DFT results

r2SCAN+rVV10 gives NiPS [#60] (temperature: 300) a lattice thermal conductivity κ$_{L}$ in the c direction at room temperature from the phonon BTE with the r2SCAN functional of 29.81 W/(m·K).
HSEsol gives elemental phosphorus (P) [#36] a calculated band gap of 2.16 eV. Experimentally, P (orthorhombic layered black phosphorus, Cmce) has a band gap of 0.3 eV (electrical measurements).